First-principles data

HSE run on InPtNb [F-43m] finished: calculated band gap = 1.02 eV
r2SCAN+rVV10 run on lutetium oxide iodide [P4/nmm] finished: V/N = 22.5 Å³/atom [expt.: volume = 22.80 Å³/atom (293 K, diffraction)]
r2SCAN+U run on cobalt orthotellurate [C2/c] finished: V/N = 11.3 Å³/atom [expt.: volume = 11.28 Å³/atom (292 K, diffraction)]
r2SCAN+rVV10 run on Co3NaO6 [Cm] finished: net spin moment = 0.00 μ_B/atom
r²SCAN run on OsO2F [Imma] finished: net spin moment = 0.00 μ_B/atom
PET-MAD run on CuYGe [P63/mmc], temperature: 2400 finished: average linear CTE (300–2400 K, MD with a universal MLIP) = 14.4 ppm/°C, difference between the highest and lowest axial thermal expansion coefficients over 300–2400 K from molecular dynamics with a universal machine-learning potential = 16.0 ppm/°C
r2SCAN+U run on CoNi2F6 [P42/mnm] finished: largest altermagnetic splitting between spin-up and spin-down bands = 0.19 eV, average altermagnetic (AM) splitting of opposite-spin bands = 0.040 eV, E(lowest non-altermagnetic order) − E(lowest altermagnetic order) = 4.2 meV per magnetic atom
r²SCAN run on Sr2NiIrO6 [P4/m] (remark: the magnetic order is undecided) finished: net spin moment = 0.00 μ_B/atom
GGA-PBE run on monoclinic BiBa2SbO6 finished: calculated band gap = 1.72 eV
GGA-PBEsol run on KNiSe [P63/mmc] finished: ΔH_f = -0.54 eV/atom
r²SCAN run on NiLi2H4 [I4/mmm] finished: mass per unit volume = 2.20 g/cc, cohesive energy = 2.74 eV/atom
GGA-PBE run on Pd4Au3Hg [Im-3m] finished: V/N = 17.0 Å³/atom
r²SCAN run on CuAgRbS2 [I-4m2] finished: V/N = 22.4 Å³/atom
r²SCAN run on M-YTaO4 [C2/c] finished: V/N = 12.3 Å³/atom [expt.: YTaO4 (P2/c): volume = 12.25 Å³/atom (diffraction)]
r2SCAN+U run on ferric antimonate [Cmm2] finished: ΔH_f = -1.69 eV/atom
r²SCAN run on Al8Fe4Ta [I4/mmm] finished: largest local moment = 1.89 Bohr magnetons, μ_0M_s = 0.44 T, spin polarization ratio at the Fermi energy (absolute value) = 5 %, ferromagnetic stabilization energy relative to the lowest competing magnetic order = 21 meV per magnetic atom
r²SCAN run on AlMoSi [P3212], no spin finished: bulk modulus = 190 GPa
r2SCAN+rVV10 run on WVO4 [I41md] finished: mass per unit volume = 7.67 g/cc, cohesive energy = 6.58 eV/atom, N(E_F) = 0.15 per eV per atom
HSE run on LiNO2 [Imm2] finished: ΔH_f = -0.86 eV/atom [expt.: LiNO2 (phase not stated): formation enthalpy = -89 kcal/mol (298 K)]
HSE run on TaInSr2O6 [R-3] finished: calculated band gap = 6.00 eV [expt.: TaInSr2O6 (P21/c): band gap = 3.84 eV (powder, diffuse reflectance)]
r2SCAN+rVV10 run on Pd2K3RbC4 [Pm] finished: V/N = 24.0 Å³/atom
GGA-PBE run on Al2Ir [Fm-3m] finished: net spin moment = 0.00 μ_B/atom
GGA-PBE run on Ru3Co3SrAs4 [P-6m2] finished: ΔH_f = -0.34 eV/atom
r²SCAN run on PtPaSi [P63/mmc] finished: V/N = 19.8 Å³/atom
HSEsol run on K3SbTe3 [P213] finished: V/N = 39.3 Å³/atom [expt.: volume = 40.09 Å³/atom (diffraction)]
r²SCAN run on Mn3Co2LiO8 [Cm] finished: net spin moment = 0.00 μ_B/atom
r²SCAN run on CoNaGeO4 [P2/m], no spin finished: bulk modulus = 105 GPa
a test of r2SCAN+U's magnetic order (no splitting calculated) run on MnCoNd2O6 [P21/m] finished: average altermagnetic spin splitting (HSE06) = 0.000 eV
r²SCAN run on KInC2N4 [C2/m] finished: mass per unit volume = 3.20 g/cc, formation energy with respect to competing phases = 9 meV/atom, cohesive energy = 4.97 eV/atom
r²SCAN run on Hf6Co8Be15 [Fm-3m] finished: mass per unit volume = 8.57 g/cc, formation energy with respect to competing phases = 43 meV/atom, cohesive energy = 4.86 eV/atom, N(E_F) = 0.42 per eV per atom
r²SCAN run on MgCu2-type V2Zr finished: net spin moment = 0.00 μ_B/atom
r²SCAN run on PtMgCe [P-62m] finished: net spin moment = 0.40 μ_B/atom